Simulation summary

ordered Si0.5Sn0.5 (space group Pmma) was studied in GFN1-xTB (tight binding), where its volume equals 26.9 A^3/atom.
A two-dimensional (2D) nanosheet of tantalum rhodium telluride (TaRhTe4) was studied in PBE, where its E_form equals -0.41 eV per atom.
lead strontium titanium oxide (PbSrTi2O6) (space group P4/mmm) was studied in PW91 (remark: doubtful: it includes the strain energy of another functional's geometry), where its E_form equals -2.74 eV per atom.
Within PET-OMat-S+D3(BJ) (machine-learned potential), indium gallium aluminum nitride (InGaAlN3) (space group Cm) is found to have a bulk modulus B of 163 GPa.
Within GLLB-SC, MgZnSiO4 (space group C2/m) (-1% uniaxial strain along [010]) (remark: doubtful) is found to have a directionally averaged hole effective mass (harmonic mean) of 3.624 m_0.
Within r²SCAN, ordered Ge0.25Si0.75O2 (space group P312) (P312 order with 38% unlike pairs) is found to have a total-energy difference E − E(ordered P3) of -0.693 meV/atom.
V2W3C2N3 (space group Pm) (-1.5% biaxial strain in the (001) plane) was studied in CHGNet 0.3.0 (machine-learned potential), where its volume equals 9.7 A^3/atom.
Fe3Co4 (space group R-3m) was studied in PBEsol (remark: doubtful: it includes the strain energy of another functional's geometry), where its E_form equals 0.11 eV per atom.
gamma''-FeN (at 6 GPa) was studied in MACE-MPA-0 (machine-learned potential), where its volume equals 9.1 A^3/atom. Experimentally, FeN (F-43m) at ambient pressure has a volume of 9.99 Å³/atom (diffraction).
cubic Na3Bi was studied in r²SCAN, where its min. optical phonon freq. at Γ (imag. as negative) equals 77.82 cm-1.
intermetallic AgCuAl3 (space group P3m1) was studied in PET-OMat-S (machine-learned potential), where its E_form equals -0.06 eV per atom.
strontium zirconium titanium oxide (Sr2ZrTiO6) (space group P4mm) was studied in PBEsol (remark: doubtful: it includes the strain energy of another functional's geometry), where its E_form equals -3.27 eV per atom.
Within MS2, titanium germanide (TiGe) (space group F-43m) (on the lattice of SnGe) (remark: without LO-TO splitting) is found to have a highest-frequency Γ mode without LO–TO splitting of 201 cm-1.
indium yttrium aluminum nitride (In2YAlN4) (space group Cm) was studied in revPBE, where its average electron effective mass equals 0.15 m_0.
InAlPAs (space group P3m1) was studied in GW (G₀W₀@PBE), where its calculated bandgap energy equals 1.97 eV.
A two-dimensional (2D) nanosheet of LiGaSSe (on the lattice of InGaSSe) was studied in LDA (remark: doubtful), where its electron affinity χ equals 5.99 eV.
Pb2CGe (space group P-4m2) was studied in PBE, where its volume equals 26.1 A^3/atom.
calcium chromium oxide (Ca2Cr2O5) (space group Pbam) (+2% biaxial strain in the (001) plane, other dimensions held) was studied in r²SCAN (remark: not the ground state; doubtful), where its E_strain equals 7.848 meV/atom.
Within PBE, cubic perovskite PbSnO3 (space group Pm-3m) is found to have an average electron effective mass of 0.23 m_0.
Within PBEsol, Ba3P (space group P63/mcm) (at 6 GPa) is found to have a min. optical phonon freq. at Γ (imag. as negative) of -47.51 cm-1.
As (space group P4/mmm) was studied in CHGNet 0.3.0 (machine-learned potential) (remark: doubtful: it includes the strain energy of another functional's geometry), where its relative total energy (Pm-3m phase taken as zero) equals -0.26 meV/atom.
Within PET-OMat-S (machine-learned potential), ruthenium molybdenum silicide (RuMo3Si8) (space group Cmmm) (-1% uniaxial strain along [010]) is found to have a volume of 15.2 A^3/atom.
Within MACE-MPA-0 (machine-learned potential), hafnium platinum silicide (HfPtSi) (space group F-43m) is found to have a bulk modulus B of 188 GPa.
strontium tungsten oxide (SrWO4) (space group I41/a) (at 6 GPa) was studied in r²SCAN, where its calculated bandgap energy equals 4.95 eV.